Computed values

r2SCAN gives the (0001) surface of hcp Ni (P63/mmc) (6.0 Å film) a theoretical band gap E_g of 0.00 eV. In the lab, bulk Ni (Fm-3m) shows a band gap of 0 eV (a metal, no gap).

PBEsol+D3(BJ) gives PbCl2-type CaF2 a theoretical band gap E_g of 7.69 eV. As measured, CaF2 (Fm-3m) has a band gap of 11.8 eV.

PBEsol gives ordered BiTe0.5Se0.5(11-20) (R-3m) (7.0-Å-thick slab) a theoretical band gap E_g of 0.00 eV.

vdW-DF2 predicts that a sheet of Ni3Cl5Br (Cm) (2 layers) has a theoretical band gap E_g of 0.72 eV.

LDA (VWN) predicts that ordered PbTe0.75S0.25 (Pm-3m) has a theoretical band gap E_g of 0.00 eV.

HSE06 gives a (001) film of ZnWO4 (about 7 Å thick, with Se for the outermost O) a theoretical band gap E_g of 0.70 eV.

LDA gives a film with its surfaces parallel to the (110) planes of NaTl (t ≈ 8 Å, outermost Na atoms replaced with La) a theoretical band gap E_g of 0.00 eV.

PBEsol predicts that Mg3Zn2CdO6 (P31m) has a theoretical band gap E_g of 1.28 eV.

PBE gives In4GaAs4Sb (R3m) a theoretical band gap E_g of 0.00 eV.

PBEsol predicts that chalcopyrite ZnSnP2(110) (I-42d) (8.0-Å-thick slab) has a theoretical band gap E_g of 0.63 eV. Measurements on bulk ZnSnP2 (I-42d) find a band gap of 1.62 eV.

PBE+D3(BJ) gives CuSbPCl (P3m1) a theoretical band gap E_g of 0.44 eV.

WC gives L10 PdPt(101) (11.4-Å-thick slab) a theoretical band gap E_g of 0.00 eV.

PBE+D3(BJ) predicts that ordered InP0.5Sb0.5 (P-4m2) has a theoretical band gap E_g of 0.00 eV.

r2SCAN gives Zr2TiNbSi4 (Pm) a theoretical band gap E_g of 0.00 eV.

HSE06@PBE predicts that the (100) surface of Al5P4As (Imm2) (7.8 Å film) has a theoretical band gap E_g of 2.14 eV.

HSE03 predicts that ordered Ba0.5Sr0.5Hf0.5Zr0.5O3 (P4/nmm) has a theoretical band gap E_g of 4.68 eV.